Simulation summary

Al<sub>3</sub>N<sub>2</sub>P (Cmc2<sub>1</sub>)
functional: HSE12s
calculated energy band gap: 3.46 eV

CaZrSi<sub>2</sub>O<sub>7</sub> (C2)
functional: optB86b-vdW
remark: doubtful: it includes the strain energy of another functional's geometry
E<sub>f</sub>: -3.29 eV atom⁻¹

V<sub>6</sub>AlSn (P-3)
functional: r²SCAN
calculated energy band gap: 0.00 eV

ZnPd<sub>2</sub>In (Fm-3m)
functional: r²SCAN
E<sub>f</sub>: -0.55 eV atom⁻¹

monoclinic tetrathiafulvalene (C<sub>6</sub>H<sub>4</sub>S<sub>4</sub>), under an applied pressure of 1 GPa
functional: CAM-B3LYP
calculated minimum vertical band gap: 5.017 eV

MgAu<sub>2</sub>F<sub>8</sub> (I422)
functional: r²SCAN
median photon energy hν for optical transitions: 7.046 eV

TiTa<sub>5</sub>Ge<sub>3</sub> (R3), ε<sub>biax</sub> = +1.6% in the (0001) plane
functional: HISS
V/N: 18.0 Å^3/atom

Cs2Rb2Hg2PAs (Pm)
functional: rSCAN
electronic density of states near the Fermi level (within about 0.2 eV): 0.163 states/eV per atom

Y<sub>6</sub>Ru<sub>4</sub>ZnCd (P4/mmm), [001] axis strained uniaxially by -2.25%
functional: r²SCAN
remark: doubtful
strain energy: 2.605 meV atom⁻¹

OF<sub>2</sub> (Pnma), under an applied pressure of 6 GPa
functional: rev-vdW-DF2
electron effective mass: 1.62 m_0

HfZrTiTe<sub>6</sub> (Cm)
functional: rev-vdW-DF2
V/N: 28.8 Å^3/atom

Pb5SnS5Te (P3m1)
functional: HSE06
calculated energy band gap: 0.38 eV

SrNiCoSn2 (P4/nmm), -1% biaxial strain in the (001) plane
functional: CHGNet 0.3.0 (machine-learned potential)
V/N: 20.7 Å^3/atom

Ga<sub>5</sub>AlN<sub>2</sub>As<sub>4</sub> (Cm), [001] axis strained uniaxially by +3%
functional: r²SCAN
electronic density of states near the Fermi level (within about 0.4 eV): 0.026 states/eV per atom
strain energy: 7.306 meV atom⁻¹
axial stress under uniaxial loading (tensile positive): 4.133 GPa

Hf<sub>2</sub>TiS<sub>4</sub>Se<sub>2</sub> (Cm)
functional: HSE06+D3
shortest Ti–X distance (X in the first shell): 2.430 angstrom
maximum first-shell bond length around titanium: 2.532 angstrom

Zr<sub>6</sub>CrAs<sub>2</sub> (P-62m), under an applied pressure of 20 GPa
functional: MS-PBEl
V/N: 17.2 Å^3/atom

Cd4OS3 (Pmn21), +1.5% uniaxial strain along [100]
functional: TM
calculated minimum vertical band gap: 0.794 eV

Ta<sub>4</sub>SnC<sub>2</sub>Te (P-6m2)
functional: PET-MAD-S 1.6 (machine-learned potential)
G<sub>VRH</sub>: 78.68 GPa
Young's modulus (Voigt–Reuss–Hill average): 203.8 GPa
elastic constant C<sub>11</sub>: 249.4 GPa
elastic constant C<sub>12</sub>: 100.1 GPa
elastic constant C<sub>13</sub>: 124.8 GPa
elastic constant C<sub>33</sub>: 306.3 GPa

CsAgGeF<sub>6</sub> (P312)
functional: MN15-L
calculated energy band gap: 2.25 eV

Cd<sub>2</sub>Ru<sub>3</sub>O<sub>8</sub> (C2/m)
functional: PBEsol
magnetization M: 0.01 μB per atom

Gd<sub>2</sub>TaNbO<sub>8</sub> (P2)
functional: TASK
magnetization M: 1.17 μB per atom

Sr<sub>2</sub>Cu<sub>3</sub>O<sub>5</sub> (Cmmm), [100] axis strained uniaxially by +1.6%
functional: r²SCAN
unit-cell parameter a: 3.978 angstrom
b-axis lattice constant: 19.17 angstrom
cell length c: 3.469 angstrom
crystallographic density D<sub>x</sub>: 5.597 g/cm3
average distance from each atom to its closest neighbor: 2.040 angstrom
shortest Cu–X distance (X in the first shell): 1.876 angstrom
experiment: Sr2Cu3O5 (Cmmm): a = 3.929 Å (290 K, powder X-ray diffraction, on the paper's own axes)

Li8SnGeO8 (Amm2), +4.5% shear strain between [010] and [001]
functional: GW (G0W0@r2SCAN)
calculated minimum vertical band gap: 5.982 eV
median photon energy hν for optical transitions: 12.70 eV

ordered Si<sub>0.2</sub>Ge<sub>0.8</sub> (R-3m)
functional: PET-OMAD-S (machine-learned potential)
V/N: 22.2 Å^3/atom